| crystal | space group | system | experiment | theory | remark | result |
|---|---|---|---|---|---|---|
| In2AsP | P-4m2 | - | - | HSE06 | - | theoretical smallest direct gap 0.89 eV; theoretical band gap including spin-orbit coupling 0.80 eV |
| Y4Al2O9 | P21/c | - | density = 4.497 g/cm³ (ceramic, 99.5% dense, spark plasma sintered at 1800 C, Archimedes) | HSE06 | - | theoretical smallest direct gap 6.09 eV; volumetric mass density 4.53 g/cm³; E_compound − E_competing phases 13 meV atom⁻¹ |
| ordered Mg0.5Cd0.5Se | Pna21 | - | - | HSE06 | - | theoretical smallest direct gap 2.58 eV; theoretical band gap including spin-orbit coupling 2.45 eV; volumetric mass density 4.43 g/cm³; E_compound − E_competing phases 2 meV atom⁻¹ |
| In2GeI8 | C2/m | - | - | HSE06 | - | theoretical smallest direct gap 2.52 eV; theoretical band gap including spin-orbit coupling 2.22 eV |
| BiInO4 | P2/c | - | - | r²SCAN | - | theoretical smallest direct gap 0.24 eV |
| yttrium aluminum nitride (YAl3N4) | Cm | - | - | HSE06 | - | theoretical smallest direct gap 4.28 eV |
| GaCa2SbO6 | R-3 | - | - | HSE06 | - | theoretical smallest direct gap 4.32 eV; theoretical band gap including spin-orbit coupling 4.16 eV |
| BaCaAlF7 | P2/c | - | - | HSE06 | - | theoretical smallest direct gap 9.50 eV |
| PrB2O4Cl | P-1 | - | - | HSE06 | 4f levels left out | theoretical smallest direct gap 6.59 eV |
| ZnC2S2O6F6 | R-3 | - | - | HSE06+D3 | - | theoretical smallest direct gap 8.37 eV; volumetric mass density 2.71 g/cm³; E_compound − E_competing phases 130 meV atom⁻¹ |
| MnZnSi2O6 | C2/c | - | - | r²SCANh | - | theoretical smallest direct gap 3.46 eV; volumetric mass density 3.95 g/cm³; E_compound − E_competing phases 12 meV atom⁻¹ |
| copper cadmium vanadium oxide (CuCdVO4) | Cmcm | - | - | r²SCANh | - | theoretical smallest direct gap 2.13 eV; volumetric mass density 5.55 g/cm³; E_compound − E_competing phases 24 meV atom⁻¹ |
| In2AgSbTe2 | Cm | - | - | HSE06 | - | theoretical smallest direct gap 0.61 eV; volumetric mass density 5.71 g/cm³; E_compound − E_competing phases 22 meV atom⁻¹ |
| CsAuTe | Pmma | - | - | HSE06 | - | theoretical smallest direct gap 1.77 eV; theoretical band gap including spin-orbit coupling 1.65 eV |
| magnesium chromium oxide (MgCrO4) | C2/m | - | - | HSE06 | - | theoretical smallest direct gap 3.94 eV; volumetric mass density 3.13 g/cm³; E_compound − E_competing phases 18 meV atom⁻¹ |
| Sn2OF5 | C2/m | - | - | HSE06 | - | theoretical smallest direct gap 3.89 eV; theoretical band gap including spin-orbit coupling 3.27 eV |
| Ag3AsSe3 | R3c | - | - | HSE06 | - | theoretical smallest direct gap 1.78 eV |
| rubidium yttrium telluride (RbYTe2) | P63/mmc | - | - | HSE06 | - | theoretical smallest direct gap 2.92 eV |
| barium indium phosphide (BaIn2P2) | P63/mmc | - | - | HSE06 | - | theoretical smallest direct gap 0.71 eV; theoretical band gap including spin-orbit coupling 0.71 eV |
| copper indium molybdenum oxide (CuInMo2O8) | C2/c | - | - | r²SCAN | - | theoretical smallest direct gap 0.62 eV |
| lanthanum iridium oxide (La2IrO6) | P21/c | - | - | r²SCAN | - | theoretical smallest direct gap 0.85 eV |
| BaCu2SnSe4 | Ama2 | - | band gap = 1.8 eV, density = 5.555 g/cm³ (orthorhombic, calculated from X-ray cell) | HSE06 | - | theoretical smallest direct gap 1.63 eV; theoretical band gap including spin-orbit coupling 1.57 eV; volumetric mass density 5.39 g/cm³; E_compound − E_competing phases -28 meV atom⁻¹ |
| NbSr2O3N | Cmcm | - | - | HSE06 | - | theoretical smallest direct gap 1.51 eV |
| ordered AgAlTe0.5S1.5 | C2 | - | - | HSE06 | - | theoretical smallest direct gap 2.66 eV; theoretical band gap including spin-orbit coupling 2.55 eV |
| silver copper aluminum telluride (AgCuAl2Te4) | I-4 | spin polarisation off | - | HSE06+D3 | - | theoretical smallest direct gap 2.33 eV; volumetric mass density 5.51 g/cm³ |
| bismuth scandium telluride (BiScTe3) | R3m | - | - | r²SCANh | - | theoretical smallest direct gap 1.67 eV; volumetric mass density 6.38 g/cm³; E_compound − E_competing phases 25 meV atom⁻¹ |
| ZnPdF6 | R-3 | - | - | HSE06 | - | theoretical smallest direct gap 3.87 eV |
| silver zinc indium sulfide (AgZn3InS5) | P1 | - | - | HSE06 | - | theoretical smallest direct gap 2.41 eV |
| ordered Hg0.25Cd0.75S | P-43m | - | - | HSE06 | - | theoretical smallest direct gap 1.66 eV; theoretical band gap including spin-orbit coupling 1.65 eV |
| wurtz-stannite CdAg2GeS4 | - | - | CdAg2GeS4 (Pna21): band gap = 2.32 eV (UV/vis/NIR diffuse reflectance) | HSE06 | - | theoretical smallest direct gap 1.79 eV; theoretical band gap including spin-orbit coupling 1.78 eV |
| GaOF | Pnma | - | - | HSE06 | - | theoretical smallest direct gap 5.01 eV; theoretical band gap including spin-orbit coupling 5.01 eV |
| barium lanthanum iron oxide (Ba6La2Fe4O15) | Cc | - | - | r²SCAN+U | - | theoretical smallest direct gap 2.80 eV |